Calculated properties

We ran PET-OMat-S (machine-learned potential) on NbPt3 (I4/mmm) and found that its formation energy is -0.64 eV/atom.

We ran GGA-PBEsol on β-sodium disulfide (P63/mmc) ((0001) in-plane biaxial strain of +3%) and found that its volume is 22.6 Å³/atom. Experimentally, unstrained NaS (R-3m) has a volume of 26.23 Å³/atom (diffraction).

We ran HSE06+D3(BJ) on Hf2SSe2Te (P3m1) (+1.5% uniaxial strain along [11-20]) and found that its density of states within about 0.2 eV of the Fermi level is 0.124 states/eV per atom, its energy relative to the unstrained cell is 1.873 meV/atom and its uniaxial stress, positive in tension is 1.597 GPa.

When wurtzite cadmium oxide (+2% uniaxial deformation along [1-100]) is calculated with r²SCAN, the lowest optical phonon at the zone centre (negative if imaginary) is 61.03 cm⁻¹.

When Mg2ZnO3 (I4/mmm) (-1.2% uniaxial strain along [110]) is calculated with r²SCAN, the energy relative to the unstrained cell is 1.063 meV/atom and the uniaxial stress, positive in tension is -2.939 GPa.

When HMg2P (R-3m) is calculated with r²SCAN, the density of states within about 0.2 eV of the Fermi level is 0.052 states/eV per atom.

When Cs2I4InNa (P2/m) ((001) in-plane biaxial strain of +3%) is calculated with LDA, the energy relative to the unstrained cell is 3.314 meV/atom and the mean in-plane stress, positive in tension is 0.400 GPa.

When CdCl2H2O2Pb (P3m1) is calculated with TPSS, the volume is 17.0 Å³/atom.

We ran GGA-PBEsol on Cr2Ir (Cmcm) (+3.38% shear strain between [100] and [010]) and found that its lowest optical phonon at the zone centre (negative if imaginary) is 102.0 cm⁻¹.

When FGaSe (P21/m) is calculated with DD-RSH-CAM, the calculated smallest direct gap is 4.752 eV.

When Cs2CoCl6 (Fm-3m) is calculated with GGA-PBEsol, the elastic constant C44 is 7.10 GPa, the highest zone-centre vibration of the computed cell is 334.1 cm⁻¹, the largest spin moment on one atom is 0.813 μB, the Poisson's ratio (Hill average) is 0.294, the longitudinal speed of sound in a polycrystal is 2.358 km/s and the transverse speed of sound in a polycrystal is 1.274 km/s.

When AgCl6LiPb2 (R3) is calculated with r²SCAN, the formation energy is -1.36 eV/atom.

When Fe6AlGaSi4 (I4/mmm) (+3% uniaxial strain along [001]) is calculated with HSEsol, the calculated band gap is 0.00 eV.

We ran r²SCAN+rVV10 on Cs2PoBr5Cl (I4mm) (remark: doubtful: it includes the strain energy of another functional's geometry) and found that its energy of mixing from Cs2PoBr6 and Cs2PoCl6 in the Fm-3m structure is 2.983 meV/atom.

When Mn3Pt (P63/mmc) (using the Mn3Pb cell parameters) is calculated with GGA-PBEsol, the magnetic moment is 2.75 μB/atom.

We ran PBEsol+SOC on RuY3Zn2 (P4/mmm) and found that its calculated band gap is 0.00 eV.

When ordered CdS0.25Se0.75 (R-3m) is calculated with HSE (remark: doubtful), the calculated band gap is 0.48 eV.

When zinc telluride (P6422) (-2.4% [1-100] uniaxial strain, lateral dimensions fixed) is calculated with HSE, the calculated band gap is 1.51 eV. As measured, unstrained ZnTe (cubic, F-43m) has a band gap of 2.26 eV (300 K).

We ran r²SCAN on PtNiGe (P4/nmm) and found that its formation energy is -0.37 eV/atom.

When NaAlVO4 (I-4) is calculated with r²SCAN+D3(BJ), the magnetic moment is 0.14 μB/atom.

We ran r²SCAN on CdLaLuO6Si (R3) (using the MgLaLuSiO6 cell parameters) and found that its static dielectric constant is 16.2.

When BrHOSr (P63mc) is calculated with HSE, the lattice constant a is 4.199 Å, the lattice constant c is 10.67 Å, the density is 3.762 g/cm³ and the mean distance to the nearest neighbour is 1.846 Å.

We ran LDA on CsCdBiBr6 (P312) and found that its electron effective mass is 0.90 m_e.

We ran GGA-PBEsol on AuLa2Rh3 (R-3m) and found that its formation energy is -0.67 eV/atom.

We ran HISS on Cd3Ga3Sb3Se2S (Cm) and found that its calculated band gap is 1.30 eV.

We ran GGA-PBEsol on Y6Sb3Te2Se (C2/m) and found that its density of states within about 0.4 eV of the Fermi level is 0.384 states/eV per atom.

When potassium hexafluoroantimonate (R-3) is calculated with r²SCAN, the formation energy is -2.78 eV/atom.

When AuCuGe2La (F222) is calculated with r²SCAN, the volume is 19.5 Å³/atom.

When Sb6O8S (R-3) is calculated with SevenNet-0 (machine-learned potential), the shear modulus (Hill average) is 5.96 GPa, the Young's modulus (Hill average) is 16.37 GPa, the elastic constant C11 is 55.05 GPa, the elastic constant C12 is 22.29 GPa, the elastic constant C13 is 6.17 GPa and the elastic constant C33 is 30.27 GPa.

We ran rVV10 on CSnSr (P4/nmm) (using the SrSnN cell parameters) and found that its calculated band gap is 0.00 eV.

When Sb2ScV2Zr (I4mm) is calculated with SCAN+rVV10, the volume is 19.1 Å³/atom.

We ran evGW@r²SCAN on Hg2Mg4SeTe5 (P3m1) (+1.6% [11-20] uniaxial strain, lateral dimensions fixed) and found that its calculated band gap is 0.81 eV.